Simulation summary

Compound, Symmetry, System, observed, Functional, Remark, Result
BaSr3S4, "Pm-3m, No. 221", -, -, r2SCAN meta-GGA, -, V/N 29.2 A^3/atom
rock-salt PbS, "Fm-3m, No. 225", "(001) surface plane, d_slab = 14.6 Å", PbS (Fm-3m): electron affinity 4.6 eV (300 K), HSE06 hybrid DFT, -, EA 3.27 eV
Au3In, Pmmn, "(100) surface, 9.4 Å film", -, DFT (PBEsol), -, work function φ 4.84 eV
Mo2SSe3, "P3m1, No. 156", biaxially strained by -1% in the (0001) plane, -, HSE06@PBE, -, calculated largest gap near EF 1.179 eV; calculated HOMO-LUMO gap 1.179 eV
Sn2GeSSe5, "Cm, No. 8", "2D sheet, 1-layer", -, HSE06@PBE, doubtful, EA 5.27 eV
InBr, Cmcm, "Zn substituting for In, 1 in 12", -, DFT (PBEsol), doubtful, substitution energy 1.06 eV
BeSnAs2, "R3m, No. 160", "Al_{Sn} center, 1 out of 7", -, DFT (PBE), -, cell length a 3.973 Å; c 19.77 Å; average distance from the dopant site to its 4 nearest neighbors 2.472 Å; ΔV/V (per-atom volumes) -1.802 %
Hf4Se3Te5, P3m1, "I substituting for Te (site 1 of 5), 1 in 15", -, MS2, -, density of states within about 0.4 eV of the Fermi energy 0.263 states/eV per atom
GeSi7, "R3m, No. 160", "Sb_{Ge} center, 1 out of 4", -, DFT (PBE), doubtful: it includes the strain energy of another functional's geometry, substitution energy 1.17 eV
ZrTi2SnS8, "Pm, No. 6", -, -, PET-MAD-S 1.6 (machine-learned potential), doubtful: it includes the strain energy of another functional's geometry, heat of formation -1.31 eV atom⁻¹
Fe5Co4Ni, P4/mmm, -, -, EAM (force field), -, V/N 11.4 A^3/atom
ZrTiO4, "Pnc2, No. 30", -, "ZrTiO4 (alloy, Pbcn): band gap 3.65 eV (diffuse reflectance at room temperature)", rSCAN, -, calculated largest gap near EF 3.520 eV; calculated HOMO-LUMO gap 3.520 eV
Re2C, "P63/mmc, No. 194", "(10-10) surface plane, d_slab = 9.9 Å", -, r2SCAN meta-GGA, -, surface energy 3.85 J m⁻²
BaSrBiCl, P4/mmm, "neutral Bi vacancy, 32-atom cell, from the pure elements", -, r2SCAN meta-GGA, -, formation energy 2.94 eV
Na2CdCl4, Pbam, "neutral Cl interstitial, 28-atom cell, from the pure elements", -, DFT (PBEsol), -, formation energy 1.19 eV
Pd3Bi2S2, "R-3m, No. 166", "neutral Bi_{Pd} center, 28-atom host supercell, chemical potentials taken from the elemental phases", -, DFT (PBEsol), -, formation energy 2.01 eV
WTi3O8, "Cmmm, No. 65", "neutral Vac_{O} center (site 3 of 3), 24-atom host supercell, chemical potentials taken from the elemental phases", -, DFT (PBEsol), -, formation energy 5.71 eV
Bi3Se4, "R-3m, No. 166", -, -, r2SCAN meta-GGA, -, density of states within about 0.2 eV of the Fermi energy 0.387 states/eV per atom
CoCu, "P63/mmc, No. 194", "(10-10) surface plane, d_slab = 4.3 Å", -, DFT (PBEsol), -, density of states within about 0.2 eV of the Fermi energy 0.893 states/eV per atom; spin polarization around the Fermi energy -65.49 %; max. atomic spin moment ms 1.706 μB
TaNbW2, "P2/m, No. 10", -, -, PET-MAD-S 1.6 (machine-learned potential), -, K0 184 GPa
Sn2Ge2SSe3, Pm, "sheet, 2 layers", -, GLLB-SC, -, calculated electronic band gap 1.25 eV
Ga2O3, "R-3, No. 148", -, "Ga2O3 (corundum, R-3c): density 6.44 g/cm³ (calculated from unit cell)", DFT (PBEsol), -, cell length a 5.035 Å; c 13.90 Å; D_calc 6.118 g/cm³; mean nearest-neighbour (NN) spacing 1.919 Å; mean bond length at the Ga site for 3-fold coordination 1.948 Å
B2NP, "Cm, No. 8", -, -, DFT (PBEsol), -, cell length a 10.72 Å; b-axis lattice constant 2.874 Å; c 6.958 Å; cell angle beta (conventional cell) 106.1 °
MnAl6, Cmcm, "Ru substituting for Mn, 1 in 4", -, DFT (PBE), doubtful: it includes the strain energy of another functional's geometry, substitution energy -1.07 eV